Simulation summary

When LaSn5 (space group #71) is calculated with r2SCAN+rVV10, the enthalpy of formation is -0.39 eV/atom. We ran r2SCAN on CaLa12Ni6 (space group #204) (remark: the magnetic order is undecided) and found that its maximum on-site magnetic moment is 0.18 μ_B, its saturation magnetization is 0.03 T and its unsigned degree of spin polarisation at EF is 4 %. We ran r2SCAN on HoTcAl (space group Imma) and found that its enthalpy of formation is -0.49 eV/atom. We ran r2SCAN on the (20-21) surface plane of SrZn2N2 (space group #164) and found that its γ_surf is 0.84 J/m². We ran r2SCAN on the (101) surface of RbO3 (space group P21) and found that its E_vac − E_VBM is 4.82 eV. When SnGe4O9 (space group #150) is calculated with HSE06, the enthalpy of formation is -1.56 eV/atom. We ran r2SCAN on Cs2Mo3O10 (space group C2/c) and found that its enthalpy of formation is -2.22 eV/atom. Experiment gives Cs2Mo3O10 (C2/c) a formation enthalpy of -3075 kJ/mol, or -2.125 eV/atom (monoclinic, powder, 298.15 K, solution calorimetry). When a dilute V dopant in β-WB is calculated with r2SCAN, the solution enthalpy ΔH_sol of vanadium is -1.77 eV, the solution energy of V at the solubility limit is -0.08 eV and the relaxation volume of the V solute is -2.5 Å³. When the (021) surface plane of ZrGaGe (space group #63) is calculated with r2SCAN, the γ_surf is 1.31 J/m². When the (11-20) surface plane of ZnInAsTe (space group #160) is calculated with HSE06, as a correction to r2SCAN+rVV10, the ionization energy of the lowest-energy surface (HSE06) is 5.39 eV and the depth of the HSE06 conduction band minimum below the vacuum level is 4.25 eV. We ran r2SCAN on Hf3Ir (space group #121) and found that its enthalpy of formation is -0.58 eV/atom. We ran r2SCAN on Mg2Co3Si (space group #166) and found that its minimum site-exchange energy of two unlike atoms is 0.95 eV. We ran the study of a defect (r2SCAN+rVV10, against HSE06's band edges) on the cobalt interstitial in SiTeS (space group #14) and found that its E_f(defect) at EF = (EV + EC)/2 for the most favorable chemical potentials is 1.80 eV and its interstitial formation energy at mid-gap (elemental reference) is 1.04 eV. When interstitial Cl in ZnHf3N2 (space group P63/mmc) is calculated with r2SCAN, the relaxation volume Ω_rel of an interstitial chlorine atom is 0.4 Å³ and the net cell magnetic moment change ΔM for one added Cl atom is 0.00 μ_B. We ran r2SCAN+rVV10 on orthorhombic ZnSnN2 (space group Pna21) and found that its cell volume per atom is 13.3 Å³/atom. When the (20-1) surface plane of Hf3TiN (space group #12) is calculated with r2SCAN, the γ_surf is 2.00 J/m².